revPBE gives Cu (Fm-3m) an electronic density of states near the Fermi level (within about 0.2 eV) of 0.288 states/eV per atom and a mean magnitude of the group velocity on the Fermi surface of 11.31 10⁵ m/s.
DFT-LDA predicts that B2 HfRu has an electronic density of states near the Fermi level (within about 0.2 eV) of 0.254 states/eV per atom and a mean magnitude of the group velocity on the Fermi surface of 7.115 10⁵ m/s.
DFT (r2SCAN) gives AlRu (P6_3/mmc) (in the unit cell of AgAl) an electronic density of states near the Fermi level (within about 0.2 eV) of 1.175 states/eV per atom and a mean magnitude of the group velocity on the Fermi surface of 3.212 10⁵ m/s.
DFT (PBEsol) gives ScP (Fm-3m) (on the lattice of ScAs) an electronic density of states near the Fermi level (within about 0.2 eV) of 0.131 states/eV per atom, a G_Hill of 54.86 GPa, a polycrystalline Young's modulus (Hill) of 131.4 GPa, a single-crystal elastic constant C11 of 160.2 GPa, a single-crystal elastic constant C12 of 28.58 GPa and a single-crystal elastic constant C44 of 48.58 GPa.
DFT (r2SCAN) gives SnCu3 (P6_3/mmc) an electronic density of states near the Fermi level (within about 0.2 eV) of 0.247 states/eV per atom.
DFT (PBE) predicts that AuCu3-type In3Y (Pm-3m) (under an applied pressure of 2 GPa) has an electronic density of states near the Fermi level (within about 0.2 eV) of 0.445 states/eV per atom.
DFT (PBEsol) gives A7 Sb ((0001)-plane biaxial strain: +2%) (remark: doubtful: the k-mesh, or the interpolation on it, may be too coarse) an electronic density of states near the Fermi level (within about 0.2 eV) of 0.070 states/eV per atom.
PBE+rVV10L gives alpha-Pd3Nb an electronic density of states near the Fermi level (within about 0.2 eV) of 0.483 states/eV per atom and a mean magnitude of the group velocity on the Fermi surface of 4.468 10⁵ m/s.
DFT (r2SCAN) predicts that fcc Ir has an electronic density of states near the Fermi level (within about 0.2 eV) of 0.877 states/eV per atom, a mean magnitude of the group velocity on the Fermi surface of 8.174 10⁵ m/s, a ħω_p (directional average) of 10.82 eV and a direction-averaged resistivity scaling figure of merit (ρ0λ) of 3.714 10⁻¹⁶ Ω m². Experiment gives Ir (Fm-3m) a product of resistivity and mean free path of 3.8 10⁻¹⁶ Ω m² (film, 295 K, by Fuchs' model, Fuchs-Sondheimer fit of resistivity against thickness).
DFT (PBEsol) predicts that B2 AlIr (remark: doubtful) has an electronic density of states near the Fermi level (within about 0.2 eV) of 0.268 states/eV per atom.
vdW-DF-C09 predicts that L12 Pt3In (Pm-3m) (-1.5% biaxial strain in the (001) plane, other dimensions held) has an electronic density of states near the Fermi level (within about 0.2 eV) of 0.722 states/eV per atom, a mean magnitude of the group velocity on the Fermi surface of 4.068 10⁵ m/s, a strain energy Es of 11.62 meV/atom and an average in-plane stress (tensile positive) of -8.160 GPa.
DFT (r2SCAN) predicts that ZrHfCSi (P4/mmm) has an electronic density of states near the Fermi level (within about 0.2 eV) of 0.150 states/eV per atom, a mean magnitude of the group velocity on the Fermi surface of 5.044 10⁵ m/s, a G_Hill of 99.57 GPa, a polycrystalline Young's modulus (Hill) of 246.4 GPa, a single-crystal elastic constant C11 of 289.8 GPa and a single-crystal elastic constant C12 of 122.7 GPa.
RPBE gives SrSi (Cmcm) (in the unit cell of CaSi) an electronic density of states near the Fermi level (within about 0.2 eV) of 0.345 states/eV per atom and a mean magnitude of the group velocity on the Fermi surface of 3.820 10⁵ m/s.
WC gives bcc Nb an electronic density of states near the Fermi level (within about 0.2 eV) of 1.496 states/eV per atom and a mean magnitude of the group velocity on the Fermi surface of 5.694 10⁵ m/s.
DFT (r2SCAN) predicts that A15 GaNb3 (Pm-3n) has an electronic density of states near the Fermi level (within about 0.2 eV) of 1.420 states/eV per atom.
RPBE gives B2 PdMg ((001)-plane biaxial strain: +1%) an electronic density of states near the Fermi level (within about 0.2 eV) of 0.387 states/eV per atom, a ħω_p (directional average) of 7.240 eV, a ħω_p,ab of 7.722 eV, a free-carrier plasma energy in the c direction of 6.165 eV, a direction-averaged resistivity scaling figure of merit (ρ0λ) of 8.988 10⁻¹⁶ Ω m² and a resistivity–mean free path product in the basal plane of 8.389 10⁻¹⁶ Ω m².
DFT-LDA predicts that TiHfC (Cmmm) has an electronic density of states near the Fermi level (within about 0.2 eV) of 0.616 states/eV per atom.
DFT (PBE) gives WSi (P-6m2) an electronic density of states near the Fermi level (within about 0.2 eV) of 0.327 states/eV per atom, a mean magnitude of the group velocity on the Fermi surface of 4.827 10⁵ m/s, a ħω_p (directional average) of 3.784 eV, a ħω_p,ab of 3.436 eV, a free-carrier plasma energy in the c direction of 4.397 eV and a direction-averaged resistivity scaling figure of merit (ρ0λ) of 17.95 10⁻¹⁶ Ω m².
DFT (PBEsol) gives SnGe (F-43m) ((001)-plane biaxial strain: +0.8%) an electronic density of states near the Fermi level (within about 0.2 eV) of 0.050 states/eV per atom, a G_Hill of 30.34 GPa, a polycrystalline Young's modulus (Hill) of 75.98 GPa, a strain energy Es of 0.791 meV/atom, an average in-plane stress (tensile positive) of 0.565 GPa and a νH of 0.252.
DFT (r2SCAN) predicts that AlBaSi (P-6m2) (in the unit cell of BaAlGe) has an electronic density of states near the Fermi level (within about 0.2 eV) of 0.478 states/eV per atom, a mean magnitude of the group velocity on the Fermi surface of 4.746 10⁵ m/s, a G_Hill of 38.54 GPa, a polycrystalline Young's modulus (Hill) of 90.77 GPa, a single-crystal elastic constant C11 of 112.6 GPa and a single-crystal elastic constant C12 of 26.01 GPa.
DFT (PBE) gives LuBr2 (Fm-3m) an electronic density of states near the Fermi level (within about 0.2 eV) of 0.875 states/eV per atom and a mean magnitude of the group velocity on the Fermi surface of 3.542 10⁵ m/s.
revPBE gives MgCNi3 (Pm-3m) (-3.6% equibiaxial strain in (001), other strain components zero) an electronic density of states near the Fermi level (within about 0.2 eV) of 0.868 states/eV per atom, a strain energy Es of 38.81 meV/atom and an average in-plane stress (tensile positive) of -17.70 GPa.
DFT (r2SCAN) predicts that H-phase AlTi2N (+2.4% equibiaxial strain in (0001), other strain components zero) has an electronic density of states near the Fermi level (within about 0.2 eV) of 0.475 states/eV per atom, a strain energy Es of 17.85 meV/atom and an average in-plane stress (tensile positive) of 8.767 GPa.
DFT (PBEsol) gives HfWCN (P3m1) an electronic density of states near the Fermi level (within about 0.2 eV) of 0.364 states/eV per atom, a mean magnitude of the group velocity on the Fermi surface of 3.665 10⁵ m/s, a G_Hill of 195.9 GPa, a polycrystalline Young's modulus (Hill) of 485.6 GPa, a single-crystal elastic constant C11 of 567.0 GPa and a single-crystal elastic constant C12 of 200.2 GPa.